Computed values

compound, symmetry, case, lab value, theory, remark, calculated band-gap energy [eV]
CsNbS3, Cmc21, -, -, GW (G0W0 from r2SCAN), -, 1.51
Na5Sm2NbO8, "P2/m, no. 10", -, -, HSE, 4f levels left out, 5.29
Cr3O5, "P-1, no. 2", -, -, r2SCAN+U, -, 0.65
Sr3Lu8ZnO16, "Pm, no. 6", -, -, HSE, -, 5.05
Li2CoW2O8, "P-1, no. 2", -, "optical gap 2.69 eV (powder, UV-visible spectroscopy)", r²SCAN, -, 1.59
Tl4SnSe2S2, "P-1, no. 2", -, -, HSE, -, 1.78
RbPaS3, "Pnma, no. 62", -, -, HSE, -, 2.71
LiBa2InO4, I-4, -, -, HSE, -, 4.13
K2LiAlF6, P63mc, -, -, r2SCAN0, -, 11.42
Cs2NaIrF6, Fm-3m, -, -, DD-r2SCANH with spin-orbit coupling, -, 7.16
Na3Mg2Cd4P5, R-3m, -, -, HSE, -, 1.09
Sr2Fe3RhSi4, P-4m2, -, -, r²SCAN, -, 0.00
hafnium nitride bromide, "Pmmn, no. 59", -, -, r2SCAN+D4, -, 2.52
Na3LaSb2, "P-3m1, no. 164", -, -, HSE, -, 0.98
Si4ON4, "Pmm2, no. 25", -, -, r²SCAN, -, 2.77
FeSeI, I212121, -, -, r²SCAN, -, 0.54
anti-K2NiF4-type K4OBr2, -, -, -, HSE, -, 2.20
Ba2PtO2, "I4/m, no. 87", non-spin-polarized, -, HSE, -, 0.00
Ac2AlTiO6, "I4/mmm, no. 139", -, -, HSE, -, 2.00
Cs3Ni(CN)3, "P-62m, no. 189", -, -, HSE, -, 2.41
δ′-NbN, P63/mmc, -, "NbN (Fm-3m): band gap 0 eV (a metal, no gap)", HSE, -, 0.00
RbCuCrF6, "Pnma, no. 62", -, -, r2SCAN+rVV10, -, 0.94
Li2AgBi, "F-43m, no. 216", -, -, HSE, -, 0.00
NaY2F7, "Cmc21, no. 36", -, -, GGA-PBE, -, 6.82